Compound  Space group  System  measured  Method  Volume [Å3/atom]
orthorhombic VCu₃Se₂S₂  Cmm2  (010) biaxial strain, ε = -2.4%  -  DFT (PBE)  20.6
Y3TlZnP4  P-43m  +0.8% uniaxial strain along [111]  -  SevenNet-0 (machine-learned potential)  30.2
B2 AlNi  Pm3̄m  under 8 GPa  AlNi (Pm-3m) at ambient pressure: volume 11.96 Å³/atom (diffraction)  DFT (PBE)  11.6
orthorhombic WMoO₅  Amm2  -  -  DFT (PBEsol)  13.1